rev-vdW-DF2 gives CdZnLi2As2 in P-4m2 a calculated bandgap of 0.0 eV.

PBEsol predicts that an aluminum atom occupying a magnesium lattice site in Zn2MgO3 in P31m (substitution level 1/6) has a length of lattice vector a of 5.624 Å, a lattice constant c of 5.194 Å, a mean distance between the dopant and its 4 nearest neighbours of 1.803 Å and a volume change per atom of -0.006 %.

r2SCAN+D3(BJ) predicts that a two-dimensional structure of ZrSSe in P3m1 (layer count 3) has a mean nearest-neighbour (NN) spacing of 2.606 Å, a geometric thickness (center to center of the outermost atoms) of 15.06 Å and an average spacing between adjacent layers of 6.029 Å.

r2SCAN gives GaAg3 in R-3m a V/N of 17 Å3/atom.

PBE gives neutral antisite manganese on the cobalt sublattice in CoMnNb2Sb2 in R3m (calculated in a cell of 24 atoms) (remark: doubtful: the moment doesn't fit the electron count, so bands are partly filled on this k-mesh) a cell spin magnetic moment of 1.85 Bohr magnetons and a largest local magnetic moment (spin contribution) of 0.653 Bohr magnetons.

LDA predicts that the (110) surface of Heusler Ni2MnSn in Fm-3m (8.4 Å film) has a DOS near E_F (about ±0.2 eV) of 0.659 states/eV per atom, a spin polarisation near the Fermi level of -31.96 % and a largest local magnetic moment (spin contribution) of 3.645 Bohr magnetons.

r2SCAN gives a neutral oxygen-site vacancy (next to 1 Nb) in potassium niobate (KNbO3) in P4mm (calculated in a cell of 30 atoms) (remark: doubtful: the moment doesn't fit the electron count, so bands are partly filled on this k-mesh) a cell spin magnetic moment of 0.623 Bohr magnetons and a largest local magnetic moment (spin contribution) of 0.052 Bohr magnetons.

r2SCAN gives Bi3ScO4Se2 in Amm2 a direction-averaged hole mass m_h (harmonic mean) of 0.675 m_e.

PBE gives the (100) surface plane of Pb5Se4Te in C2/m (18.9 Å thin film) (remark: doubtful: it includes the strain energy of another functional's geometry) a surface energy γ of 0.4 J/m2.

LDA predicts that rock salt tin selenide in Fm-3m has a V/N of 26 Å3/atom. In the lab, SnSe (Fm-3m) shows a volume of 27.27 Å³/atom (diffraction).

LDA gives ScLa7 in P-6m2 (remark: doubtful: it includes the strain energy of another functional's geometry) a formation energy from the elements of 0.1 eV per atom.

MACE-MPA-0 (machine-learned potential) predicts that NbTi3CN3 in R3m has a lowest zone-centre optic mode frequency (negative when imaginary) of 123.7 cm⁻¹.